| Compound | Space group | System | measured | Functional | Remark | Result |
|---|---|---|---|---|---|---|
| Al3 Cu1 Mo1 Nb1 | No. 160 | - | - | HSE06 | - | DOS near EF (about ±0.2 eV) 0.250 states/eV per atom |
| Ge1 Si9 Sn2 | No. 156 | uniaxial strain ε = -1.2% along [0001] | - | SevenNet-l3i5 (machine-learned potential) | - | cell volume per atom 22.9 A^3/atom |
| Al1 In1 Zr6 | No. 123 | - | - | BEEF-vdW | - | DOS near EF (about ±0.2 eV) 0.836 states/eV per atom |
| Pd2AuAgSn | P3m1 | on the lattice of Pd2AuInSn | - | r²SCAN-L | - | DOS near EF (about ±0.2 eV) 0.439 states/eV per atom |
| Al1 Ga1 In2 P4 | No. 6 | - | Al0.25Ga0.25In0.5P (alloy, F-43m): band gap = 2.25 eV (disordered alloy, at direct-indirect crossover composition) | GW (G0W0@HSE06) | - | calculated bandgap 2.09 eV |
| La1 Pb2 | No. 141 | - | - | MACE-MPA-0 (machine-learned potential) | - | lowest zone-center optical phonon frequency (negative if imaginary) -35.90 cm-1 |
| Al3 Cu2 Ni1 | No. 164 | - | - | r2SCAN | - | cell volume per atom 12.4 A^3/atom |
| Al1 Lu1 | No. 221 | - | - | HSE06 | - | calculated bandgap 0.00 eV |
| YInO3 | P63/mmc | - | YInO3 (P63cm): highest zone-centre phonon = 611 cm⁻¹ (powder, 295 K, Raman) | r2SCAN | without LO-TO splitting | ω_max(Γ) 633 cm-1 |
| Al5 Ni2 Ru3 | No. 10 | - | - | AM05 | - | cell volume per atom 12.6 A^3/atom |
| Al1 Cd1 Ir2 | No. 123 | with the lattice vectors of Ir2ZnAl | - | HSE03 | without LO-TO splitting | ω_max(Γ) 412 cm-1 |
| Hf2V3Co | R-3m | - | - | PBEsol | - | bulk resistivity at room temperature 41.7 μΩ-cm |
| As1 Lu1 O6 Sr2 | No. 12 | - | - | r²SCAN+D3(BJ)-ATM | doubtful: it includes the strain energy of another functional's geometry | formation energy -2.92 eV atom⁻¹ |
| Y4GaPS2 | P2/m | - | - | LDA | - | DOS near EF (about ±0.2 eV) 0.296 states/eV per atom |
| Fr1 S2 Sc1 | No. 194 | with the lattice vectors of FrScSe2 | - | r2SCAN | - | average nearest-neighbour interatomic distance 2.956 angstrom; mean distance d_avg of the 3 nearest atoms from the S site 2.713 angstrom |
| Sc2ZrN3 | I4/mmm | - | - | r2SCAN | - | formation energy -2.16 eV atom⁻¹ |
| Cd5 S3 Te2 | No. 119 | - | - | r2SCAN | - | electron effective mass m* 0.11 m_0 |
| Ac1 Hg1 I1 O6 | No. 149 | (0001) biaxial strain, ε = -1.5% | - | r2SCAN | - | cell volume per atom 15.5 A^3/atom |
| Hf1 N4 V1 Zr2 | No. 156 | - | - | HSE06 | - | cell volume per atom 10.9 A^3/atom |
| RbAuC2 | P4/mmm | - | - | r2SCAN | - | maximum zone-centre phonon frequency ω_max of the modelled cell 2026 cm-1 |
| Ba2 Ca1 La1 Sb2 | No. 115 | - | - | PET-MAD-S 1.6 (machine-learned potential) | - | formation energy -1.04 eV atom⁻¹ |
| S2 Se2 Te1 Zn5 | No. 44 | - | - | LDA | - | hole conductivity effective mass (directional harmonic mean) 0.285 m_0 |
| Ba2 O5 W1 | No. 62 | uniaxial strain ε = +3.6% along [100] | - | r2SCAN | - | strain energy 5.364 meV atom⁻¹; stress along the uniaxial loading direction (positive for tension) 2.647 GPa |
| Pt3CuAl2 | P3m1 | +1.2% biaxial strain in the (0001) plane | - | PBEsol | without LO-TO splitting | ω_max(Γ) 392 cm-1 |
| SrPtSeO6 | P312 | - | - | PBEsol | - | static dielectric constant ε0 9.9 |
| 2H-TaS2 | No. 194 | - | - | HSE06+D3(BJ) | - | lowest zone-center optical phonon frequency (negative if imaginary) 35.24 cm-1 |
| Ge1 Si2 Ta2 V1 | No. 65 | - | - | r2SCAN | - | cell volume per atom 15.1 A^3/atom |
| Ga1 In1 S2 | No. 160 | (0001) biaxial strain, ε = -2% | - | PBEsol on HSE06 bands with spin–orbit coupling | - | hole mobility at 300 K averaged over x, y and z 48.65 cm²/Vs; average hole mobility in the strained plane at 300 K 10.95 cm²/Vs; mobility of holes along the normal to the strained plane at T = 300 K 124.0 cm²/Vs |
| B1 In1 Sb2 | No. 115 | uniaxial strain ε = -1.6% along [001] | - | PBEsol | - | a-axis lattice constant 4.076 angstrom; unit-cell parameter c 6.073 angstrom; theoretical density 6.074 g/cc; average nearest-neighbour interatomic distance 2.460 angstrom; shortest In–X distance (X in the first shell) 2.743 angstrom; maximum first-shell bond length around indium 2.743 angstrom |
| Ag1 Au1 Zn2 Zr2 | No. 187 | under 7.5 GPa | - | r2SCAN | - | a-axis lattice constant 4.485 angstrom; unit-cell parameter c 5.771 angstrom; theoretical density 10.21 g/cc; average nearest-neighbour interatomic distance 2.679 angstrom; shortest Ag–X distance (X in the first shell) 2.589 angstrom; maximum first-shell bond length around silver 2.970 angstrom |
| Be1 Br1 Cl2 Cs1 | No. 9 | - | - | PBEsol | - | electron effective mass m* 0.41 m_0 |
| Al1 N1 Y3 | No. 221 | (111) biaxial strain, ε = +1.6% | - | BLYP | - | DOS near EF (about ±0.2 eV) 0.438 states/eV per atom; strain energy 6.254 meV atom⁻¹; ⟨σ∥⟩ (tension positive) 2.653 GPa |